DFT results

RbLaAl2As2 (Pm)
functional: GGA-PBEsol
calculated smallest direct gap: 0.249 eV

LaLuO3 (P3m1), -2.4% biaxial strain in the (0001) plane, other dimensions held
functional: GW (G0W0 from PBE)
remark: doubtful: the result may have an error that comes from the set-up or the analysis
calculated smallest direct gap: 4.730 eV
experiment: LaLuO3 (Pnma): optical gap 5.6 eV (at an unstated temperature, on a single crystal)

Sr2TiGeO6 (Fm-3m)
functional: GW (G0W0 from PBE)
calculated band gap: 4.4 eV

monoclinic Pt₂AuAg (P2/m), +1.5% equibiaxial strain in (001)
functional: SCAN
density of states within about 0.2 eV of the Fermi level: 0.517 states/eV per atom

rock-salt ZnO (Fm3̄m)
functional: PET-OMAD-S (machine-learned potential)
volume: 10 Å³ per atom
experiment: ZnO (P63mc): volume 11.90 Å³/atom (298 K, diffraction)

monoclinic Pt₃NiSi₄ (Pm), +1% equibiaxial strain in (001)
functional: GGA-PBE
longest distance from Ni to its first shell of neighbours: 2.869 Å
strain normal to the (001) plane: -0.981 %

rhombohedral CdSc₂O₄ (R3m)
functional: MACE-MPA-0 (machine-learned potential)
shear modulus (Hill average): 27.48 GPa
Young's modulus (Hill average): 75.62 GPa
elastic constant C11: 187.0 GPa
elastic constant C12: 119.3 GPa
elastic constant C13: 47.31 GPa
elastic constant C33: 145.4 GPa

orthorhombic TaNbO₅ (Pmn2₁), -0.75% equibiaxial strain in (010)
functional: GGA-PBEsol
energy relative to the unstrained cell: 2.465 meV/atom
mean in-plane stress, positive in tension: -3.477 GPa